Computed values

Mg<sub>6</sub>ZrTe<sub>8</sub> [Fm-3m] by DFT (PBEsol) (remark: doubtful: the gap is so narrow that the bands may be inverted) -> hole effective mass (harmonic mean over directions) 0.288 mₑ
TaP [I4<sub>1</sub>md], (001) biaxial strain, ε = +0.8% by DFT (PBEsol) (remark: without LO-TO splitting) -> maximum zone-center phonon frequency (no LO-TO splitting) 406 cm⁻¹; vs experimental value: unstrained TaP (non-centrosymmetric body-centred tetragonal (NbAs type), I41md): highest zone-centre phonon = 410.9 cm⁻¹ (single crystal, 300 K, polarized micro-Raman)
Ba2PBr [R-3m] by PET-OMat-S (machine-learned potential) -> atomic volume 38.4 Å³ per atom
PtPd [P-6m2] by DFT (LDA) -> atomic volume 14.5 Å³ per atom
LiZrIrSn [F-43m] by vdW-DF-cx -> effective mass of electrons 0.52 mₑ
Rb2LiIrI5Br [Cm] by DFT (PBEsol) -> formation enthalpy -1.10 eV/atom
VIr<sub>3</sub> [Pm-3m], +1.5% uniaxial deformation along [001] by DFT (r2SCAN) -> lowest optical phonon frequency at Γ (imaginary shown as negative) 110.1 cm⁻¹
Mg2Pd3Sn [P-3m1] by PET-OMat-S (machine-learned potential) -> G<sub>VRH</sub> 30.55 GPa, Young's modulus (Voigt–Reuss–Hill average) 83.36 GPa, elastic constant C<sub>11</sub> 161.6 GPa, elastic constant C<sub>12</sub> 75.45 GPa, elastic constant C<sub>13</sub> 66.94 GPa, elastic constant C<sub>33</sub> 180.0 GPa
Bi<sub>2</sub>S<sub>2</sub>Se [R-3m], +0.8% uniaxial deformation along [1-100] by PET-OMat-S+D3(BJ) (machine-learned potential) -> lowest optical phonon frequency at Γ (imaginary shown as negative) 41.39 cm⁻¹
Hf<sub>2</sub>Mo<sub>2</sub>CN<sub>2</sub> [Imm2] by BEEF-vdW -> atomic volume 12.4 Å³ per atom
ordered Cd<sub>0.5</sub>Hg<sub>0.5</sub>S [R3m], P = 1.5 GPa by hybrid DFT (HSE06) -> calculated minimum vertical band gap 1.055 eV
LaCeNi<sub>2</sub>O<sub>6</sub> [R32] by MS0 (remark: doubtful: the cell and its end members may not have kept one structure) -> mixing energy relative to LaNiO<sub>3</sub> and CeNiO<sub>3</sub> in the R-3c structure 35.22 meV per atom
NaInO<sub>2</sub> [P6<sub>3</sub>/mmc], lattice fixed to that of NaYO<sub>2</sub> by DD-PBE0+SOC -> calculated energy band gap 3.64 eV; vs experimental value: unstrained NaInO2 (R-3m): band gap = 3.9 eV (powder)
Sc<sub>4</sub>Ir<sub>3</sub> [R-3m] by DFT (r2SCAN) -> atomic volume 18.6 Å³ per atom
HgSnS<sub>2</sub> [R-3m] by DFT (PBEsol) -> atomic volume 21.8 Å³ per atom
AuInS<sub>2</sub> [R-3m] by DFT (LDA) -> atomic volume 22.8 Å³ per atom
ordered Mg<sub>0.2</sub>Cd<sub>0.4</sub>Hg<sub>0.4</sub>Se [I-4m2] by DFT (r2SCAN) -> effective mass of electrons 0.07 mₑ
BaZrO<sub>3</sub> [I4/mcm], +3% (001) biaxial strain, out-of-plane dimension fixed by DFT (PBEsol) (remark: without LO-TO splitting) -> maximum zone-center phonon frequency (no LO-TO splitting) 738 cm⁻¹; vs experimental value: unstrained BaZrO3 (cubic perovskite, Pm-3m): highest zone-centre phonon = 516 cm⁻¹ (single crystal, infrared reflectivity with Kramers-Kronig analysis)
CdAl2 [Fm-3m] by hybrid DFT (HSE06) -> atomic volume 21.3 Å³ per atom
MgNi2Sb [Fm-3m] by DFT (r2SCAN) -> lowest optical phonon frequency at Γ (imaginary shown as negative) 103.6 cm⁻¹
normal spinel Mg<sub>2</sub>TiO<sub>4</sub> by hybrid DFT (HSE06) -> calculated minimum vertical band gap 6.381 eV
ordered Cd<sub>0.5</sub>Zn<sub>0.5</sub>Te<sub>0.25</sub>S<sub>0.75</sub> [Cm] by DFT (r2SCAN) (remark: doubtful) -> hole effective mass (harmonic mean over directions) 0.488 mₑ
KNbO<sub>3</sub> [P4mm], -1.5% uniaxial deformation along [001] by DFT (LDA) (remark: doubtful) -> lowest optical phonon frequency at Γ (imaginary shown as negative) -156.4 cm⁻¹
LaZnSi [Pmmm] by DFT (r2SCAN) -> atomic volume 22.5 Å³ per atom
TeSe<sub>3</sub>O<sub>8</sub> [Ama2], -1% uniaxial deformation along [010] by rVV10 (remark: without LO-TO splitting) -> maximum zone-center phonon frequency (no LO-TO splitting) 834 cm⁻¹
BaVN<sub>3</sub> [Cmcm] by DFT (r2SCAN) -> unit-cell parameter a 4.229 Å, unit-cell parameter b 12.79 Å, c-axis length 5.774 Å, crystallographic density D<sub>x</sub> 4.900 g/cc, average nearest-neighbor distance ⟨d<sub>NN</sub>⟩ 1.827 Å, minimum first-shell distance around Ba 2.852 Å
RhGeO<sub>4</sub> [Cmmm], -1% uniaxial deformation along [010] by DFT (r2SCAN) -> lowest optical phonon frequency at Γ (imaginary shown as negative) 130.4 cm⁻¹
Ni<sub>2</sub>CuAl [I-4m2] by DFT (LDA) -> average DOS within approximately ±0.2 eV of the Fermi level 0.484 states/eV per atom, average v<sub>F</sub> 4.975 10⁵ m/s
antiperovskite Mn<sub>3</sub>SnN by WC -> net spin moment 1.86 μB/atom; vs experimental value: saturation moment per atom = 0.396 μB (perovskite, ferromagnetic, per Mn atom)
Hg<sub>4</sub>Mg<sub>3</sub>Se<sub>2</sub>Te<sub>5</sub> [R3m] by DFT (LDA) -> calculated energy band gap 0.00 eV
ordered Ti<sub>3</sub>Ge<sub>0.5</sub>Si<sub>0.5</sub> [P-6m2] by DFT (r2SCAN) -> atomic volume 15.7 Å³ per atom
Na<sub>2</sub>SrOsO<sub>6</sub> [Fm-3m] by DFT (r2SCAN) -> lowest optical phonon frequency at Γ (imaginary shown as negative) -149.0 cm⁻¹, birefringence (n<sub>e</sub> − n<sub>o</sub>) 0.000